{"formula": "CdSn2SSe2", "sg": "P3m1", "xc": "vdW-DF-cx", "remark": "without LO-TO splitting", "ω_max(Γ) [cm^-1]": 206}
{"formula": "ZnO", "sg": "F-43m", "xc": "PET-MAD-S 1.6 (machine-learned potential)", "remark": "without LO-TO splitting", "ω_max(Γ) [cm^-1]": 390, "measured": "ZnO (P63mc): highest zone-centre phonon 552 cm⁻¹ (the silent B1 mode, at 10 K, by inelastic neutron scattering, on a single crystal)"}
{"formula": "HfZrGe2Se8", "sg": "C222", "xc": "SevenNet-0 (machine-learned potential)", "remark": "doubtful: it relaxed to a cell whose proportions differ from the given one's by over 8%; without LO-TO splitting", "ω_max(Γ) [cm^-1]": 229}
{"formula": "CuI", "sg": "P4/nmm", "case": "+2% uniaxial strain along [110], other dimensions held", "xc": "r²SCAN+rVV10", "remark": "without LO-TO splitting", "ω_max(Γ) [cm^-1]": 144, "measured": "unstrained CuI (F-43m): highest zone-centre phonon 133 cm⁻¹ (single crystal, 80 K, Raman)"}
{"formula": "AuSbAsBr", "sg": "R3m", "xc": "PET-MAD-S 1.6 (machine-learned potential)", "remark": "without LO-TO splitting", "ω_max(Γ) [cm^-1]": 187}
{"formula": "Sr3Hf3Al2C2", "sg": "P-4m2", "xc": "PET-OMat-S (machine-learned potential)", "remark": "without LO-TO splitting", "ω_max(Γ) [cm^-1]": 604}
{"formula": "Cu2CdTiSe4", "sg": "I-42m", "xc": "DFT (r2SCAN)", "remark": "without LO-TO splitting", "ω_max(Γ) [cm^-1]": 326}
{"formula": "gray selenium (Se)", "case": "-1.5% uniaxial strain along [1-100]", "xc": "PET-OMAD-S+D3(BJ) (machine-learned potential)", "remark": "without LO-TO splitting", "ω_max(Γ) [cm^-1]": 259, "measured": "unstrained Se (trigonal selenium, P3121): highest zone-centre phonon 237 cm⁻¹ (single crystal, A1, Raman)"}
{"formula": "MgCdAl4O8", "sg": "F-43m", "xc": "SevenNet-l3i5 (machine-learned potential)", "remark": "without LO-TO splitting", "ω_max(Γ) [cm^-1]": 810}
{"formula": "CsBiSeTe", "sg": "Pmm2", "xc": "SevenNet-l3i5 (machine-learned potential)", "remark": "without LO-TO splitting", "ω_max(Γ) [cm^-1]": 117}
{"formula": "TaAs", "sg": "I4_1md", "xc": "rev-vdW-DF2", "remark": "without LO-TO splitting", "ω_max(Γ) [cm^-1]": 254, "measured": "highest zone-centre phonon 261 cm⁻¹ (at room temperature, by polarised Raman scattering, on a single crystal)"}
{"formula": "LaBiFe2O6", "sg": "R3", "xc": "PET-OMat-S (machine-learned potential)", "remark": "without LO-TO splitting", "ω_max(Γ) [cm^-1]": 644}